BiHBrI in P3m1 by r2SCAN+D3(BJ) => computed energy gap 1.00 eV
Hf4TeS in P-6m2, P-6m2-type order, 0% pairs of dissimilar atoms by r2SCAN-L => computed energy gap 0.00 eV
Heusler NbCo2Al, at 8 GPa by GGA-PBEsol => volume 12.3 Å³ per atom
InAl3BAs5 in R3m by PET-MAD-S 1.6 (machine-learned potential) => formation energy per atom -0.30 eV/atom
Ba2AuO2I in R-3m by AM05 => computed energy gap 2.30 eV
ZnTe in Pnma, at 2 GPa by PBE0 => computed minimum direct band gap 3.051 eV; vs experimental value: ZnTe (F-43m) at ambient pressure: band gap 2.3 eV (300 K)
La2Pt in Pnma by PET-MAD-S 1.6 (machine-learned potential) => formation energy per atom -0.90 eV/atom
Pb3HgS4 in P1 by PET-OMAD-S (machine-learned potential) => compression modulus 41 GPa
C4H8N2O4 in C2/m by rVV10 => volume 9.3 Å³ per atom; vs experimental value: volume 9.35 Å³/atom (diffraction)
YMn3Ga9 in C2/m, ε_[001] = +3%, uniaxial by HSE => near-Fermi-level density of states (DOS, window half-width ≈ 0.4 eV) 0.318 states/eV per atom, spin polarization near the Fermi level -26.25 %, largest single-site spin moment (m_max) 3.576 μ_B
In2VF6 in C2/m, ferromagnetic order by BLYP => magnetization M 0.11 Bohr magnetons per atom
K2Al2Se3S in Pm by HSE => computed energy gap 3.73 eV
NbNiSi3 in Cmmm, ε_[001] = -0.8%, uniaxial by r2SCAN+rVV10 => near-Fermi-level density of states (DOS, window half-width ≈ 0.2 eV) 0.474 states/eV per atom, total energy per atom referenced to zero strain 0.598 meV/atom, tension-positive uniaxial stress -1.642 GPa
LiAg2MoO3F3 in R3 by optB88-vdW (remark: doubtful: it includes the strain energy of another functional's geometry) => formation energy per atom -2.00 eV/atom
Ca2Ta2O7 in Fd-3m by GGA-PBEsol => compression modulus 156 GPa
CaCoSb2 in P4/nmm by SevenNet-0 (machine-learned potential) => volume 23.4 Å³ per atom